DFT results

## NH4Cl3 [R3m]
rev-vdW-DF2 results
energy above competing phases: 17 meV/atom

## high-temperature Na2Ti3Cl8
r2SCAN results
energy of formation: -1.88 eV per atom

## clinopyroxene NaTiSi2O6
r²SCAN+U results
volume: 11.0 Å³ per atom
measured: volume = 10.94 Å³/atom (260 K, diffraction)

## Tl6AsCl3 [R-3c]
HSE06 results
calculated band gap: 0.51 eV

## ordered SmMg2.5Cd0.5Ni [C2/m]
the Hubbard-I limit (on PBEsol, with multiplets scaled to measurement) results
f ion's valence in the Hubbard-I limit: 3
energy to bring an electron from the filled bands into the f shell, in the Hubbard-I limit: 1.1 eV

## Ni2Be2As [P-3m1]
PBE results
net moment: 0.00 μB per atom

## Lu3Pt4Al7 [Immm]
r2SCAN results
calculated band gap: 0.00 eV

## MnGaAl [P4/nmm]
r2SCAN results
net moment: 0.00 μB per atom

## FeTiF6 [P-1]
r²SCAN+U results
energy of formation: -3.24 eV per atom

## demicheleite-(Cl) (BiSCl) [Pnma]
r²SCAN+D3 results
net moment: 0.00 μB per atom

## LaTiOsO6 [C2/m]
r2SCAN results
density: 6.74 g/cm³
energy above competing phases: 21 meV/atom
cohesive energy: 6.38 eV/atom

## CsBi2Fe2O7 [P312]
r²SCAN+U results
net moment: 0.75 μB per atom